[r2SCAN+rVV10] monoclinic C2H10As2N2O4 (space group C2/c, #15): mean atomic volume = 9.6 Å3/atom; vs experiment: volume 9.85 Å³/atom (100 K, diffraction)
[DFT (r2SCAN)] SrPdSn2 (space group Cmcm): mean atomic volume = 26.3 Å3/atom
[DFT (r2SCAN)] hexagonal MgAg3 (space group P63/mmc, #194): unscreened free-carrier plasma energy ħω_p = 8.08 eV, minimum unscreened plasma energy over polarizations = 7.70 eV, lowest plasmon frequency = 3.44 eV, optical transparency window width ΔE above the plasmon = 0.00 eV, −Re(ε)/Im(ε) at a wavelength of 633 nm = 5.1, percentage of solar radiation absorbed by an opaque slab = 11 %
[DFT (r2SCAN)] orthorhombic BaSrGe (space group Pnma, #62): elastic shear modulus = 16.2 GPa, E-modulus = 40.9 GPa, ν = 0.26, theoretical density = 4.51 g/cc, K = 28.2 GPa, elastic anisotropy index Aᵁ = 0.19
[DFT (r2SCAN)] Zn3Al2 (space group P21/m): elastic shear modulus = 31.8 GPa, E-modulus = 85.4 GPa, ν = 0.34, theoretical density = 5.50 g/cc, K = 89.3 GPa, elastic anisotropy index Aᵁ = 2.5
[DFT (r2SCAN)] tetragonal Y2Ni4RuGe3 (space group P-4m2, #115): μ_Y = -0.03 μ_B, μ_Ru = 1.15 μ_B
[DFT (r2SCAN)] hexagonal ScGaAl (space group P-6m2, #187): Re εr at 633 nm wavelength = 0.59, absorptive part ε2 of the complex permittivity for 633 nm light = 22
[DFT (r2SCAN)] rhombohedral Nd(HCO2)3 (space group R3m, #160) (remark: 4f levels left out): computed min. direct gap = 4.73 eV
[r2SCAN+U] trigonal AcCr(PO4)2 (space group P-3, #147): μ_Cr = 2.43 μ_B
[DFT (r2SCAN)] monoclinic Ir2Zn3 (space group C2/m, #12): ρλ along the worst axis = 17.4 ×10⁻¹⁶ Ω m²
[DFT (r2SCAN)] orthorhombic Rh2SiBi (space group Pmc21, #26) (remark: metallic, and in good metals electrons carry most of the heat): B/G = 2.28, longitudinal acoustic velocity = 4.64 km s⁻¹, transverse elastic wave velocity vt = 2.44 km s⁻¹, Debye velocity = 2.73 km s⁻¹, Debye temperature TD = 313 K, κL,min = 0.78 W/m-K
[DFT (r2SCAN)] cubic MgTiCoPt (space group F-43m, #216): interband part of Im ε(ω) at a photon energy of 3 eV = 16, interband part of Im ε(ω) at a photon energy of 5 eV = 7.4
[hybrid DFT (HSE06)] trigonal EuAlTeO6 (space group P312, #149): computed band gap = 3.36 eV
[DFT (r2SCAN)] cubic ScMnPdPt (space group F-43m, #216): Re εr at 633 nm wavelength = -4.5, absorptive part ε2 of the complex permittivity for 633 nm light = 8.1
[DFT (r2SCAN)] orthorhombic Sc6Mn2Sb (space group Immm, #71): DOS(EF) = 0.61 per eV per atom
[DFT (r2SCAN)] orthorhombic YAuOSe (space group Cmme, #67): slope of Eg versus pressure = -36.0 meV/GPa, computed band gap volume deformation potential = 3.21 eV, computed aV (lowest direct gap) = 3.18 eV, K = 89.2 GPa
[GW (G₀W₀@r2SCAN)] trigonal K2SnAs2S6 (space group P-3, #147): computed band gap = 2.24 eV; vs experiment: optical gap 1.89 eV (at an unstated temperature, by diffuse reflectance, on a powder)
[DFT (r2SCAN)] Ru2PdGa3 (space group P4/mmm): minimum ruthenium–gallium bond distance d_min = 2.55 Å, minimum palladium–gallium bond distance d_min = 2.69 Å
[DFT (r2SCAN)] rhombohedral CrPt2Sn4 (space group R-3m, #166): unscreened plasma frequency = 5.14 eV, RMS Fermi velocity = 7.99 ×10⁵ m/s, ρλ = 15.4 ×10⁻¹⁶ Ω m², minimum plasma energy ħω_p = 3.74 eV, max. plasma freq. = 5.71 eV, product of resistivity and electron mean free path along the most favourable axis = 12.8 ×10⁻¹⁶ Ω m²
[r2SCAN+rVV10] rhombohedral Sn2PTe (space group R-3m, #166): interband part of Im ε(ω) at a photon energy of 3 eV = 16, interband part of Im ε(ω) at a photon energy of 5 eV = 4.3
[hybrid DFT (HSE06)] monoclinic Bi2InCrO6 (space group P21/c, #14): computed min. direct gap = 2.81 eV, computed Eg (with SOC) = 2.61 eV
[r2SCAN+rVV10] orthorhombic Rb2AgH3 (space group Fmmm, #69): energy separation ΔE to the next valence band = 0.16 eV
[DFT (r2SCAN)] ZnIn5 (space group P-6m2): DOS(EF) = 0.43 per eV per atom
[DFT (r2SCAN)] rhombohedral Ce2Co15Ga2 (space group R-3m, #166): mean atomic volume = 13.0 Å3/atom